HfZr2Ge2 (P3m1, no. 156)
functional: MS1
density of states within about 0.2 eV of the Fermi level: 0.602 states/eV per atom

Ag2CeN2 (P-3m1, no. 164)
functional: DFT (LDA)
density of states within about 0.2 eV of the Fermi level: 0.201 states/eV per atom

δ′-Ti2N (I41/amd), +2.4% uniaxial strain along [001]
functional: DFT-PBEsol
density of states within about 0.2 eV of the Fermi level: 0.395 states/eV per atom
energy relative to the unstrained cell: 5.833 meV/atom
uniaxial stress, positive in tension: 6.526 GPa

Ba2Zn2GeSn (P-6m2, no. 187), -1.5% uniaxial strain along [0001]
functional: DFT-HSE06
density of states within about 0.2 eV of the Fermi level: 0.137 states/eV per atom

Mo (Im-3m, no. 229), -1.5% biaxial strain in the (111) plane
functional: TPSS
density of states within about 0.2 eV of the Fermi level: 0.600 states/eV per atom
mean Fermi velocity: 8.079 10⁵ m/s

pyrolusite (MnO2), -0.75% biaxial strain in the (001) plane
functional: DFT-PBEsol
density of states within about 0.2 eV of the Fermi level: 0.236 states/eV per atom
largest spin moment on one atom: 2.130 μB
energy relative to the unstrained cell: 1.414 meV/atom
mean in-plane stress, positive in tension: -3.455 GPa
experiment: unstrained MnO2 (P42/mnm): ordered moment 2.34 μB (for Mn)

NaAu3MnTe4 (P-43m, no. 215), on the lattice of NaAu3TiTe4
functional: DFT-r2SCAN
remark: doubtful
density of states within about 0.2 eV of the Fermi level: 0.449 states/eV per atom

Ti3C2N (Immm, no. 71), at 6 GPa
functional: AM05
density of states within about 0.2 eV of the Fermi level: 0.259 states/eV per atom